Computed values

r2SCAN gives tetragonal PbTiO₃ in P4mm, no. 99 (remark: without LO-TO splitting) a highest optical phonon frequency at Γ of 742 cm⁻¹. In experiments on PbTiO3 (P4mm), the highest zone-centre phonon is 626.8 cm⁻¹ (tetragonal perovskite, ceramic, 300 K, unpolarised Raman).
PBEsol predicts that GaBP₂ in P3m1, no. 156 ((0001) in-plane biaxial strain of +1%) has a length of lattice vector a of 3.523 Å, a length of lattice vector c of 5.896 Å, a density of 3.733 g/cm^3, a nearest-neighbor distance averaged over all atoms of 2.083 Å, a shortest center-to-vertex distance in the P coordination polyhedron of 1.976 Å and a longest P bond length in the first coordination shell of 2.337 Å.
PBE gives sphalerite-type CdTe an average volume per atom of 35.9 Å³ per atom. Measurements on it find a volume of 34.01 Å³/atom (diffraction).
PET-OMat-S (machine-learned potential) gives PtNiGeSi in Pm, no. 6 (remark: without LO-TO splitting) a highest optical phonon frequency at Γ of 380 cm⁻¹.
r2SCAN predicts that ordered TiGa₀.₅Al₀.₅ in Cmmm, no. 65 ((100)-plane biaxial strain: +1.5%, cell clamped out of plane) has a DOS near EF (about ±0.2 eV) of 0.729 states/eV per atom and a Fermi-surface average of vF of 3.686 10⁵ m/s.
PET-OMat-S (machine-learned potential) predicts that HfCrN2 in Imm2 has an arithmetic mean of the Voigt and Reuss shear moduli of 129.4 GPa, an E_Hill of 327.5 GPa, a Hill-averaged Poisson ratio of 0.265, a longitudinal wave velocity of the polycrystalline aggregate of 6.307 km s⁻¹, a transverse acoustic velocity vT in polycrystalline form of 3.565 km s⁻¹ and a ΘD (elastic) of 538.4 K.
PBE gives ordered ZnS₀.₂₅Se₀.₇₅ in Pm, no. 6 a ΔHf of -0.72 eV/atom.
MACE-MPA-0 (machine-learned potential) predicts that AlB2-type VB2 in P6/mmm has a ΔHf of -0.74 eV/atom. As measured, it has a formation enthalpy of -48.7 kcal/mol (298 K).
GW (G₀W₀@LDA) predicts that antifluorite Li2S in Fm-3m (+2.4% biaxial strain in the (110) plane) has a computed direct gap Eg,dir of 5.705 eV.
MACE-MPA-0 (machine-learned potential) predicts that ordered NaMg₀.₅Cd₀.₅ in P6₃/mmc, no. 194 (remark: without LO-TO splitting) has a highest optical phonon frequency at Γ of 187 cm⁻¹.
r2SCAN gives ZnMn2Ti2O8 in Cmce a magnetic moment of 0.61 Bohr magnetons per atom.
LDA gives BiMnO₃ in R3, no. 146 (remark: not the ground state; doubtful: it includes the strain energy of another functional's geometry) a ΔHf of -1.65 eV/atom.